DFT results

compound, space group, system, functional, remark, result, measured
baddeleyite-type NOTa, -, -, PET-OMat-S (machine-learned potential), -, average volume per atom 10.9 Å³ per atom, volume 10.76 Å³/atom (diffraction)
Pu2SeS, P4/mmm, -, DFT-PBEsol, -, density of electronic states g(E) within roughly 0.4 eV on either side of the Fermi level 2.912 states/eV per atom; spin polarization near E_F 89.35 %; isotropic shear modulus μ (Hill approximation) 44.62 GPa; VRH-averaged elastic modulus E 113.2 GPa; highest spin moment of any atom 4.954 μ_B; formation energy referenced to the Fm-3m phases of PuSe and PuS 30.24 meV/atom, -
rhombohedral Ba4NiO6, "R-3c, No. 167", "neutral Li interstitial (Li_i), 44 atoms per supercell", DD-PBE0, -, calculated widest band gap in the vicinity of the Fermi level 2.646 eV; calculated gap between the highest occupied and lowest unoccupied levels 2.646 eV; net μ_spin per cell 1 μ_B; highest spin moment of any atom 0.850 μ_B, -
hexagonal C2Cr4GeIn, "P-6m2, No. 187", -, DFT-r2SCAN, -, density of electronic states g(E) within roughly 0.4 eV on either side of the Fermi level 0.904 states/eV per atom, -
N3Sc2Zr2, -, "(001)-oriented film, thickness ≈ 11 Å, indices referred to the ordered cell, Hf substituted for the outermost Zr", DFT-PBEsol, -, WF 3.65 eV, -
hexagonal K3Bi, P63/mmc, "(0001) surface, 5.4 Å film", DFT-HSE06, -, calculated band gap 0.67 eV, -
orthorhombic Pb6SeTe5, "Pmmm, No. 47", "neutral Pb vacancy defect (Vac_Pb) (site 1 of 4), 24-atom cell, μ_i = μ_i(pure element)", BEEF-vdW, doubtful: it includes the strain energy of another functional's geometry, ΔE_f 2.07 eV, -
monoclinic O3SnSr, "P21/m, No. 11", "neutral Cu interstitial (Cu_i), 30 atoms per supercell", DFT-r2SCAN, -, largest host-atom relaxation distance 0.295 Å, -
tetragonal F4K2Ni, "I4/mmm, No. 139", -, DFT-HSE06, not the ground state, magnetic moment per atom 0.29 μB/atom, -
rhombohedral CrS2, "R3m, No. 160", "isolated sheet, 4 monolayers", rVV10, -, average electron effective mass 0.91 m_0, -
Sc2Pd2Ge3, P21/m, "neutral Ge-on-Pd antisite, 28-atom cell", DFT-PBEsol, -, density of electronic states g(E) within roughly 0.4 eV on either side of the Fermi level 0.432 states/eV per atom, -
cubic Cu3LiMnS4, "P-43m, No. 215", "neutral Cu-on-Mn antisite (Cu_Mn), 36-atom cell, μ_i = μ_i(pure element)", DFT-r2SCAN, doubtful: it includes the strain energy of another functional's geometry, ΔE_f 1.99 eV, -
ScNi4Ga, F-43m, "neutral Ni vacancy, 24-atom cell, from the pure elements", DFT-r2SCAN, -, ΔE_f 1.37 eV, -
Hf2IrPd, Cmcm, "(001) surface, 8.6 Å film", DFT-r2SCAN, -, density of electronic states g(E) within roughly 0.2 eV on either side of the Fermi level 0.642 states/eV per atom, -
tetragonal Cu4NiPt4, "I4/mmm, No. 139", -, DFT-PBEsol, -, elastic stiffness c33 260.3 GPa; elastic stiffness c44 99.63 GPa; Poisson's ratio ν_H in the Hill approximation 0.366; polycrystalline longitudinal sound velocity 4.496 km/s; polycrystalline transverse sound velocity 2.065 km/s; elastic-constant Debye temperature T_D 294.3 K, -
CrAu8, I4/mmm, "(110) surface, 12.2 Å film", DFT-HSE06, doubtful: it includes the strain energy of another functional's geometry, surface energy γ 0.91 J m-2, -
tetragonal ordered W0.5Mo0.5Si, "P4mm, No. 99", "neutral Mo-on-W antisite (Mo_W), 32 atoms per supercell", DFT-HSE06, -, density of electronic states g(E) within roughly 0.4 eV on either side of the Fermi level 0.260 states/eV per atom, -
tetragonal CuGaNSr, "P4/nmm, No. 129", -, DFT-PBEsol, -, ΔE_f -0.46 eV atom⁻¹, -
orthorhombic ordered Hf2.5Ti2.5Ge3, "Amm2, No. 38", "neutral Hf vacancy defect (Vac_Hf) (next to 5 Ge, 5 Hf and 5 Ti), 32-atom cell, μ_i = μ_i(pure element)", DFT-PBEsol, -, ΔE_f 3.34 eV, -
ZrNi4P2, P42/mnm, "neutral Ni vacancy, 28-atom cell, from the pure elements", PET-OMat-S (machine-learned potential), -, ΔE_f 1.11 eV, -
L21 GeRu2Ti, -, -, WC, doubtful: it includes the strain energy of another functional's geometry, ΔE_f -0.71 eV atom⁻¹, -
I2Zr, -, "Cl substitutional on I (Cl_I) (site 1 of 2) in a sheet, 1-in-24 replacement", r²SCAN+D3(BJ)-ATM, -, electron affinity (EA) 3.77 eV, -
DyGeTi, -, "(001)-oriented film, approximately 8 Å thick, with Sc on the outermost Dy sites", DFT-PBEsol, -, WF 3.30 eV, -
cubic AsMn2Ni, "F-43m, No. 216", -, DFT-r2SCAN, -, density of electronic states g(E) within roughly 0.4 eV on either side of the Fermi level 0.496 states/eV per atom; spin polarization near E_F 37.53 %; highest spin moment of any atom 3.350 μ_B, -
monoclinic I6Mg2V, "C2/m, No. 12", "isolated sheet, thickness 1 layer", rVV10, -, average electron effective mass 1.51 m_0, -
PbTe2, Pa-3, "(001) surface, 15.3 Å film", HSEsol, doubtful: it includes the strain energy of another functional's geometry, surface energy γ 0.16 J m-2, -
tetragonal La2Rh4Sb3Y, "P-4m2, No. 115", "neutral native Rh interstitial (Rh_i), 30 atoms per supercell", DFT-HSE06, -, density of electronic states g(E) within roughly 0.4 eV on either side of the Fermi level 0.512 states/eV per atom, -
tetragonal Ag3RuSc4, "P4/mmm, No. 123", "(110) face, 9.2 Å thick film", DFT-HSE06, doubtful: it includes the strain energy of another functional's geometry, surface energy γ 1.41 J m-2, -
hexagonal AuHf4N2Sn, "P-6m2, No. 187", "(11-20) face, 4.8 Å thick film", optPBE-vdW, -, calculated band gap 0.00 eV, -
orthorhombic NTeTi3, "Cmcm, No. 63", "neutral H interstitial (H_i), 30-atom cell, μ_i = μ_i(pure element)", vdW-DF, doubtful: it includes the strain energy of another functional's geometry, ΔE_f -0.26 eV, -
monoclinic ordered Sc0.25Ga0.25In0.5N, "Pm, No. 6", -, DFT-r2SCAN, -, ρ 5.867 g/cc; average nearest-neighbor distance ⟨d_NN⟩ 2.039 Å; a 5.523 Å; unit cell dimension b 3.440 Å; cell length c 5.964 Å; angle β between the conventional lattice vectors a and c 90.36 °, -
trigonal ordered Mg0.5Cd0.25Zn0.25Se, "P3m1, No. 156", "(11-20) face, 10.4 Å thick film", r²SCAN+D3(BJ)-ATM, -, electron affinity (EA) 3.60 eV, -